{"formula": "Fe2RuHg", "sg": "P42/mcm", "xc": "r2SCAN meta-GGA", "maximum local magnetic moment [μ_B]": 2.90, "J_s [T]": 1.33, "absolute spin polarisation at the Fermi level [%]": 20, "lowest energy among non-FM spin configurations, referenced to FM [meV per magnetic atom]": 57}
{"formula": "FeSe", "sg": "#119", "xc": "r2SCAN+rVV10", "remark": "the magnetic order is undecided", "maximum local magnetic moment [μ_B]": 3.21, "J_s [T]": 0.00}
{"formula": "ZrScGdSrS6", "sg": "#26", "xc": "r2SCAN meta-GGA", "maximum local magnetic moment [μ_B]": 6.97, "J_s [T]": 0.00, "lowest energy among non-FM spin configurations, referenced to FM [meV per magnetic atom]": -2}
{"formula": "Fe2Co9Ru", "sg": "P-3m1", "xc": "r2SCAN meta-GGA", "maximum local magnetic moment [μ_B]": 3.00, "J_s [T]": 2.02, "absolute spin polarisation at the Fermi level [%]": 50, "lowest energy among non-FM spin configurations, referenced to FM [meV per magnetic atom]": 123}
{"formula": "GaCr4B4", "sg": "#47", "xc": "r2SCAN meta-GGA", "maximum local magnetic moment [μ_B]": 3.24, "J_s [T]": 0.00, "absolute spin polarisation at the Fermi level [%]": 0.00, "lowest energy among non-FM spin configurations, referenced to FM [meV per magnetic atom]": -39}
{"formula": "Ca7Cu8NiO16", "sg": "Amm2", "xc": "r2SCAN+U", "maximum local magnetic moment [μ_B]": 1.68, "J_s [T]": 0.00, "lowest energy among non-FM spin configurations, referenced to FM [meV per magnetic atom]": -5}
{"formula": "In2Mn6C3", "sg": "#84", "xc": "r2SCAN meta-GGA", "maximum local magnetic moment [μ_B]": 2.86, "J_s [T]": 1.30, "absolute spin polarisation at the Fermi level [%]": 40, "lowest energy among non-FM spin configurations, referenced to FM [meV per magnetic atom]": 34.5}
{"formula": "V3ZnO8", "sg": "#15", "xc": "r2SCAN+U", "maximum local magnetic moment [μ_B]": 0.70, "J_s [T]": 0.08, "lowest energy among non-FM spin configurations, referenced to FM [meV per magnetic atom]": 1}
{"formula": "CuMn3O7", "sg": "P-1", "xc": "r2SCAN+U", "maximum local magnetic moment [μ_B]": 2.62, "J_s [T]": 0.82, "lowest energy among non-FM spin configurations, referenced to FM [meV per magnetic atom]": 6}
{"formula": "Rh3TlO6", "sg": "#2", "xc": "r2SCAN meta-GGA", "remark": "the magnetic order is undecided", "maximum local magnetic moment [μ_B]": 0.36, "J_s [T]": 0.00, "absolute spin polarisation at the Fermi level [%]": 0.00, "lowest energy among non-FM spin configurations, referenced to FM [meV per magnetic atom]": -2}
{"formula": "LiBa7Ca8(O2)16", "sg": "P1", "xc": "PBE0", "remark": "the magnetic order is undecided", "maximum local magnetic moment [μ_B]": 0.30}
{"formula": "CrFeCa6N6", "sg": "#146", "xc": "r2SCAN meta-GGA", "maximum local magnetic moment [μ_B]": 2.73, "J_s [T]": 0.11}
{"formula": "WCo2N3", "sg": "#44", "xc": "r2SCAN meta-GGA", "maximum local magnetic moment [μ_B]": 1.87, "J_s [T]": 0.00, "absolute spin polarisation at the Fermi level [%]": 0.00, "lowest energy among non-FM spin configurations, referenced to FM [meV per magnetic atom]": -53}
{"formula": "CoMoTeO6", "sg": "P21212", "xc": "r2SCAN+U+rVV10", "maximum local magnetic moment [μ_B]": 2.61, "J_s [T]": 0.00, "lowest energy among non-FM spin configurations, referenced to FM [meV per magnetic atom]": -12, "experiment": "ordered moment 3.59 μB (for Co, 2 K, powder neutron diffraction)"}
{"formula": "NiCo2Sc2Si", "sg": "#63", "xc": "r2SCAN meta-GGA", "maximum local magnetic moment [μ_B]": 1.25, "J_s [T]": 0.00, "absolute spin polarisation at the Fermi level [%]": 0.00, "lowest energy among non-FM spin configurations, referenced to FM [meV per magnetic atom]": -10}
{"formula": "SrRu2O8", "sg": "I-4", "xc": "r2SCAN meta-GGA", "maximum local magnetic moment [μ_B]": 0.39, "J_s [T]": 0.13, "lowest energy among non-FM spin configurations, referenced to FM [meV per magnetic atom]": 4}
{"formula": "Os2CoRe", "sg": "#59", "xc": "r2SCAN meta-GGA", "maximum local magnetic moment [μ_B]": 0.94, "J_s [T]": 0.00, "absolute spin polarisation at the Fermi level [%]": 0.00, "lowest energy among non-FM spin configurations, referenced to FM [meV per magnetic atom]": -17.2}
{"formula": "Mn15Ca8SiBP15", "sg": "#1", "xc": "r2SCAN meta-GGA", "maximum local magnetic moment [μ_B]": 3.87, "J_s [T]": 0.08, "lowest energy among non-FM spin configurations, referenced to FM [meV per magnetic atom]": -377}
{"formula": "CoScSi", "sg": "#189", "xc": "r2SCAN meta-GGA", "remark": "the magnetic order is undecided", "maximum local magnetic moment [μ_B]": 1.36, "J_s [T]": 0.00, "absolute spin polarisation at the Fermi level [%]": 0.00, "lowest energy among non-FM spin configurations, referenced to FM [meV per magnetic atom]": -21}
{"formula": "V3Ti2Sr6O16", "sg": "#139", "xc": "SCAN", "remark": "the magnetic order is undecided", "maximum local magnetic moment [μ_B]": 0.84, "J_s [T]": 0.11, "absolute spin polarisation at the Fermi level [%]": 99, "lowest energy among non-FM spin configurations, referenced to FM [meV per magnetic atom]": 0.0}
{"formula": "IrTi6Si", "sg": "#200", "xc": "r2SCAN meta-GGA", "maximum local magnetic moment [μ_B]": 0.45, "J_s [T]": 0.19, "absolute spin polarisation at the Fermi level [%]": 34, "lowest energy among non-FM spin configurations, referenced to FM [meV per magnetic atom]": 11}
{"formula": "FeGa7BAs9O36", "sg": "#5", "xc": "r2SCAN meta-GGA", "remark": "the magnetic order is undecided", "maximum local magnetic moment [μ_B]": 3.72, "J_s [T]": 0.08, "lowest energy among non-FM spin configurations, referenced to FM [meV per magnetic atom]": 0.0}
{"formula": "SnPd6Co3Fe2", "sg": "#123", "xc": "r2SCAN meta-GGA", "remark": "the magnetic order is undecided", "maximum local magnetic moment [μ_B]": 3.02, "J_s [T]": 0.85, "absolute spin polarisation at the Fermi level [%]": 48, "lowest energy among non-FM spin configurations, referenced to FM [meV per magnetic atom]": -1}
{"formula": "Zn5RuNi14N4", "sg": "#83", "xc": "r2SCAN meta-GGA", "maximum local magnetic moment [μ_B]": 1.33, "J_s [T]": 0.00, "absolute spin polarisation at the Fermi level [%]": 0.00, "lowest energy among non-FM spin configurations, referenced to FM [meV per magnetic atom]": -8}
{"formula": "β'-Mo9O26", "xc": "r2SCAN+U", "remark": "the magnetic order is undecided", "maximum local magnetic moment [μ_B]": 0.20, "J_s [T]": 0.00, "lowest energy among non-FM spin configurations, referenced to FM [meV per magnetic atom]": 0.0}
{"formula": "CrCuO4", "sg": "#2", "xc": "r2SCAN+U+rVV10", "maximum local magnetic moment [μ_B]": 0.71, "J_s [T]": 0.00, "lowest energy among non-FM spin configurations, referenced to FM [meV per magnetic atom]": -1}
{"formula": "Ga4La3Ba", "sg": "#59", "xc": "r2SCAN meta-GGA", "maximum local magnetic moment [μ_B]": 0.11, "J_s [T]": 0.04, "absolute spin polarisation at the Fermi level [%]": 10}
{"formula": "SrRh3O6", "sg": "C2/m", "xc": "r2SCAN meta-GGA", "remark": "the magnetic order is undecided", "maximum local magnetic moment [μ_B]": 0.23, "J_s [T]": 0.05, "absolute spin polarisation at the Fermi level [%]": 14, "lowest energy among non-FM spin configurations, referenced to FM [meV per magnetic atom]": 0.0}
{"formula": "Co6Sn2N", "sg": "Fm-3m", "xc": "r2SCAN meta-GGA", "maximum local magnetic moment [μ_B]": 0.85, "J_s [T]": 0.52, "absolute spin polarisation at the Fermi level [%]": 9, "lowest energy among non-FM spin configurations, referenced to FM [meV per magnetic atom]": 6}
{"formula": "CoCeC2", "sg": "#38", "xc": "r2SCAN meta-GGA", "maximum local magnetic moment [μ_B]": 0.58, "J_s [T]": 0.00, "absolute spin polarisation at the Fermi level [%]": 0.00, "lowest energy among non-FM spin configurations, referenced to FM [meV per magnetic atom]": -10}
{"formula": "Cu12GeV4Te16", "sg": "#217", "xc": "r2SCAN meta-GGA", "maximum local magnetic moment [μ_B]": 1.04, "J_s [T]": 0.00}
{"formula": "Ni2O3", "sg": "R-3c", "xc": "r2SCAN meta-GGA", "maximum local magnetic moment [μ_B]": 0.94, "J_s [T]": 0.52, "absolute spin polarisation at the Fermi level [%]": 100, "lowest energy among non-FM spin configurations, referenced to FM [meV per magnetic atom]": 8}